Calculations on VTlF8 [#38] (-1% uniaxial strain along [001]) with HSE06 yield an a of 7.024 Å, a b-axis lattice constant of 6.309 Å, a c-axis lattice parameter of 6.150 Å, a density ρ of 4.963 g/cm3, an average nearest-neighbor distance of 1.899 Å and a d_min(V–first shell) of 1.703 Å. With PET-OMat-S (machine-learned potential), we obtain for Co5Ta3 [#65] (-3.6% uniaxial strain along [010]) an energy difference ΔE with respect to the unstrained lattice of 10.66 meV atom⁻¹ and a σ (uniaxial, tension positive) of -7.039 GPa. Calculations on Zn2CdMgO4 [#160] (+1% biaxial strain in the (11-20) plane) with MACE-MPA-0 (machine-learned potential) yield an atomic volume of 13.5 A^3/atom. Calculations on AgSe2O5 [#15] (-1.5% biaxial strain in the (001) plane) with r2SCAN+D3(BJ) yield a d_max from Se to its first coordination shell of 1.833 Å and an ε⊥ (normal to the (001) plane) of 1.245 %. Calculations on FeLuSi [#139] with PBEsol yield a ΔHf of -0.67 eV atom⁻¹. With LDA, we obtain for acetonitrile [#14] (remark: without LO-TO splitting) a highest phonon wavenumber at q = 0 (without LO–TO splitting) of 2994 cm^-1. As measured, it has a highest zone-centre phonon of 3000 cm⁻¹ (81 K, infrared transmission). With PET-OMAD-S (machine-learned potential), we obtain for NiCaBr6 [#148] (remark: without LO-TO splitting) a highest phonon wavenumber at q = 0 (without LO–TO splitting) of 273 cm^-1. With SevenNet-0 (machine-learned potential), we obtain for ZrHf5S2 [#5] an atomic volume of 20.7 A^3/atom. With r2SCAN+D3(BJ), we obtain for Rn [Fm-3m] a calculated lowest direct bandgap of 5.524 eV. Calculations on Cs3SbO4 [#44] with PBEsol yield an atomic volume of 25.9 A^3/atom. With mBJ, we obtain for Mg4Ca3BaSb4H4 [#107] a calculated bandgap energy of 1.01 eV. Calculations on Sc3Ni2Cu [P-3m1] (-2.4% biaxial strain in the (0001) plane, other dimensions held) with PET-OMAD-S (machine-learned potential) yield an energy difference ΔE with respect to the unstrained lattice of 14.94 meV atom⁻¹ and a mean in-plane normal stress in the tension-positive convention of -6.737 GPa. Calculations on Na3TaSeTe3 [R3m] with revM11 yield a calculated bandgap energy of 5.70 eV. With BLYP+D3(BJ), we obtain for Mg3PbZn2S6 [P1] a reciprocal of the direction-averaged inverse hole effective mass of 0.895 mₑ. Calculations on lithium peroxide [#194] (started as wurtzite) with MACE-MPA-0 (machine-learned potential) yield a ΔHf of -1.11 eV atom⁻¹. As measured, Li2O2 (hexagonal, P63/mmc) has a formation enthalpy of -636 kJ/mol. With vdW-DF-C09, we obtain for NiCoZr2 [#38] (-1% uniaxial strain along [001]) an average DOS within approximately ±0.2 eV of the Fermi level of 0.851 states/eV per atom and a Fermi velocity averaged over the Fermi surface of 3.028 10⁵ m/s. Calculations on Pb3BaO4 [#65] with PBEsol+D3(BJ) (remark: doubtful: the gap is so narrow that the bands may be inverted) yield a reciprocal of the direction-averaged inverse hole effective mass of 0.107 mₑ. Calculations on USSe [#62] (+1.5% uniaxial strain along [100]) with CHGNet 0.3.0 (machine-learned potential) yield an atomic volume of 21.7 A^3/atom. Calculations on ScIrCoGe [F-43m] (on the lattice of ScIrCoSn) with r2SCAN+rVV10 yield an average DOS within approximately ±0.2 eV of the Fermi level of 0.356 states/eV per atom, a Fermi velocity averaged over the Fermi surface of 4.931 10⁵ m/s, a spin polarisation in the vicinity of the Fermi level of 58.96 % and a maximum atom-resolved spin moment of 1.463 μB. Calculations on CaScMn2Ge2 [P-3m1] with AM05 yield a magnetic moment of 1.12 μ_B/atom. Calculations on Pd5Eu [#191] with PBEsol yield a calculated bandgap energy of 0.00 eV. With r2SCAN, we obtain for CdHg3S2TeSe [Imm2] (Imm2 order with 100% unlike pairs) a relative energy vs. Amm2 ordering of -9.698 meV atom⁻¹. With HSE06, we obtain for Hf4TiSe5Te5 [P3m1] (+1.5% uniaxial strain along [1-100], other dimensions held) a calculated bandgap energy of 0.00 eV. Calculations on In2NaAgS4 [#121] with PBEsol yield an electron band mass of 0.17 mₑ. With MACE-MPA-0+D3(BJ) (machine-learned potential), we obtain for Kr [Im-3m] an atomic volume of 46.5 A^3/atom. With PBEsol, we obtain for Cd4RhLa2Ge2 [#139] an atomic volume of 23.2 A^3/atom. With MS-B86bl, we obtain for NiPt4Ag3 [P3m1] (remark: doubtful) a maximum atom-resolved spin moment of 0.986 μB. With r2SCAN, we obtain for PtCo3V2 [#5] (remark: doubtful) an average DOS within approximately ±0.2 eV of the Fermi level of 0.935 states/eV per atom, a spin polarisation in the vicinity of the Fermi level of -39.82 % and a maximum atom-resolved spin moment of 1.682 μB. Calculations on Ni3FeMn4 [#47] (+1% uniaxial strain along [010]) with PBEsol+DMFT yield a long-time d-shell moment in the paramagnet (maximum over sites) of 3.502 μB and a largest instantaneous d-shell magnetic moment of 3.661 μB. Calculations on FeScSrBaO6 [#216] (on the lattice of BaSrScTiO6) with r2SCAN yield a bulk modulus of 116 GPa. Calculations on FeZn6 [Fm-3m] (spins ferromagnetic) with MS2 yield an average DOS within approximately ±0.4 eV of the Fermi level of 0.303 states/eV per atom and a maximum atom-resolved spin moment of 1.725 μB. With MACE-MPA-0 (machine-learned potential), we obtain for cuprous oxide [#136] a ΔHf of -0.24 eV atom⁻¹. Experiment gives Cu2O (Pn-3m) a formation enthalpy of -169 kJ/mol (298 K).